Computed values

cubic Sr2YAuO6 in Fm-3m, lattice fixed to that of Ba2YAuO6
functional: GGA-PBEsol
remark: without LO-TO splitting
highest zone-center phonon: 734 cm⁻¹

WO3 in P21/c
functional: r²SCAN
lattice constant a: 5.284 Å
lattice constant b: 5.192 Å
lattice constant c: 7.742 Å
density: 7.252 g/cm³
β of the conventional cell: 91.39 °
longest distance from O to its first shell of neighbours: 1.997 Å
measured: WO3 (triclinic, P-1): density 7.16 g/cm³

fluorite-type platinum dialuminide, under uniaxial strain of -1.2% in the [001] direction
functional: HSE
calculated band gap: 0.00 eV
measured: unstrained PtAl2 (Fm-3m): band gap 0 eV (a metal, no gap)

orthorhombic MnCoPtNi in Pmmm, ε_biax = +1.5% in the (001) plane
functional: r²SCAN
longest distance from Co to its first shell of neighbours: 2.694 Å
strain normal to the (001) plane: -1.669 %

orthorhombic Cs2K3ClI4 in Immm
functional: GGA-PBEsol
hole mass (harmonic mean over directions): 1.565 m_e
shear modulus (Hill average): 5.56 GPa
Young's modulus (Hill average): 14.40 GPa
highest zone-centre vibration of the computed cell: 137.4 cm⁻¹
Poisson's ratio (Hill average): 0.295
longitudinal speed of sound in a polycrystal: 2.389 km/s

Ga3AlBAs5 in R3m
functional: PET-MAD-S 1.6 (machine-learned potential)
formation energy: -0.28 eV per atom

PbNb2O6 in C2/m
functional: GGA-PBEsol
volume: 14.7 Å³ per atom
measured: PbNb2O6 (R3m): volume 13.62 Å³/atom (diffraction)

Z-phase TaCrN in P4/nmm, +1.5% biaxial strain in the (001) plane, other dimensions held
functional: GGA-PBEsol
lowest optical phonon at the zone centre (negative if imaginary): 104.1 cm⁻¹

tetragonal Rh3Pd in I4/mmm
functional: r²SCAN
phonon-limited resistivity at 300 K: 10.3 μΩ cm

Sr3Ga3Ge2SbO14 in P321, +3% biaxial strain in the (0001) plane, other dimensions held
functional: GGA-PBEsol
remark: without LO-TO splitting
highest zone-center phonon: 770 cm⁻¹

SrCa3Cl8 in Pm-3m
functional: PBEsol+D3
electron effective mass: 0.66 electron masses

monoclinic PbMg2CdZn2Se6 in Cm
functional: WC
hole mass (harmonic mean over directions): 1.290 m_e

orthorhombic VPd in Pmma
functional: HSE
calculated band gap: 0.00 eV

hexagonal VZn3 in P63/mmc
functional: HSEsol
calculated band gap: 0.00 eV

GaAl3AsSb3 in R3m, -1.5% uniaxial strain along [1-100]
functional: GGA-PBEsol
remark: without LO-TO splitting
highest zone-center phonon: 353 cm⁻¹

rhombohedral Al2NP in R3m
functional: HSE
calculated smallest direct gap: 0.321 eV
hole mass (harmonic mean over directions): 0.355 m_e